DFT results

| Formula | Space group | Method | Result | lab value |
|---|---|---|---|---|
| CsCdScSe2S | Cmcm, No. 63 | r2SCAN+rVV10 | density 4.76 g/cc; decomposition energy (negative if stable) 63 meV per atom; cohesion energy 3.98 eV per atom | - |
| MnF2 | Fd-3m | PBE | average volume per atom 32.2 A^3/atom | MnF2 (P42/mnm): volume 13.10 Å³/atom (diffraction) |